Simulation summary

Task: estimate the r2SCAN+D3 result for PtAs2 (Pa-3).
Answer: longitudinal sound speed 5.26 km/s, transverse elastic wave velocity 3.09 km/s and Debye temperature (Θ$_D$) 388 K
As measured, it has a Debye temperature of 325 K (approximate).

Q: What does BLYP give for BaMn2P2 (I4/mmm)?
A: The longitudinal sound speed is 4.31 km/s, the transverse elastic wave velocity is 2.51 km/s and the Debye temperature (Θ$_D$) is 294 K.
When it is measured, the Debye temperature is 348 K (ThCr2Si2-type tetragonal, single crystal, calorimetric, low-temperature heat capacity).

Q: What does DFT-LDA give for cubic Ca$_3$Al$_2$Si$_3$O$_{12}$ (Ia-3d)?
A: The longitudinal sound speed is 9.29 km/s, the transverse elastic wave velocity is 5.39 km/s and the Debye temperature (Θ$_D$) is 826 K.
Experiment gives Ca3Al2Si3O12 (Ia-3d) a longitudinal speed of sound of 9.31 km/s (grossular, 298 K, Voigt-Reuss-Hill average), a transverse speed of sound of 5.43 km/s (grossular, 298 K, Voigt-Reuss-Hill average) and a Debye temperature of 824 K (grossular garnet, 300 K).

Q: What does r2SCAN meta-GGA give for A15 V$_3$Ga (Pm-3n)?
A: The longitudinal sound speed is 5.84 km/s, the transverse elastic wave velocity is 3.19 km/s and the Debye temperature (Θ$_D$) is 439 K.
When V3Ga (Pm-3n) is measured, the Debye temperature is 310 K (A15, calorimetric).

Task: estimate the LAK result for cubic HgCr$_2$Se$_4$ (Fd-3m).
Answer: longitudinal sound speed 4.01 km/s, transverse elastic wave velocity 2.06 km/s and Debye temperature (Θ$_D$) 236 K
Experimentally, it has a Debye temperature of 540 K (spinel, high temperature range).

Task: estimate the revPBE result for tetragonal YNi$_2$B$_2$C (I4/mmm).
Answer: longitudinal sound speed 6.73 km/s, transverse elastic wave velocity 3.48 km/s and Debye temperature (Θ$_D$) 516 K
Measurements on it find a Debye temperature of 490 K (calorimetric, specific heat).

Q: What does r2SCAN+D3 give for orthorhombic LuCoC$_2$ (Amm2)?
A: The longitudinal sound speed is 5.97 km/s, the transverse elastic wave velocity is 3.41 km/s and the Debye temperature (Θ$_D$) is 500 K.
When it is measured, the Debye temperature is 444 K (orthorhombic CeNiC2-type, calorimetric, low temperature specific heat).

Task: estimate the r2SCAN meta-GGA result for rutile-type MnF$_2$.
Answer: longitudinal sound speed 5.82 km/s, transverse elastic wave velocity 2.67 km/s and Debye temperature (Θ$_D$) 368 K
As measured, it has a longitudinal speed of sound of 5.738 km/s (rutile, 298 K, isotropic Hill average from single-crystal elastic constants, resonance), a transverse speed of sound of 2.764 km/s (rutile, 293 K, Hill average of single-crystal constants, pulse ultrasonic) and a Debye temperature of 392.4 K (rutile, 293 K, from elastic constants, Hill average of single-crystal constants, pulse ultrasonic).

Q: What does vdW-DF2 give for scheelite LiYF$_4$?
A: The longitudinal sound speed is 5.73 km/s, the transverse elastic wave velocity is 2.99 km/s and the Debye temperature (Θ$_D$) is 425 K.

Q: What does RPBE give for C15 ZrV$_2$?
A: The longitudinal sound speed is 4.67 km/s, the transverse elastic wave velocity is 0.871 km/s and the Debye temperature (Θ$_D$) is 115 K.
Measurements on it find a Debye temperature of 229.5 K (polycrystal, 295 K, from elastic constants, resonant ultrasound spectroscopy).

Q: What does r2SCAN meta-GGA give for body-centered tetragonal In?
A: The longitudinal sound speed is 2.61 km/s, the transverse elastic wave velocity is 0.889 km/s and the Debye temperature (Θ$_D$) is 90.5 K.
Experimentally, it has a longitudinal speed of sound of 2460 m/s (A6 (tetragonal)), a transverse speed of sound of 0.91 km/s and a Debye temperature of 109 K (0 K, calorimetric).

Task: estimate the revPBE+D3 result for hcp Ti.
Answer: longitudinal sound speed 6.26 km/s, transverse elastic wave velocity 3.24 km/s and Debye temperature (Θ$_D$) 428 K
When it is measured, the longitudinal speed of sound is 6021 m/s (hcp, polycrystal), the transverse speed of sound is 3182 m/s (293 K) and the Debye temperature is 420 K (low-temperature value).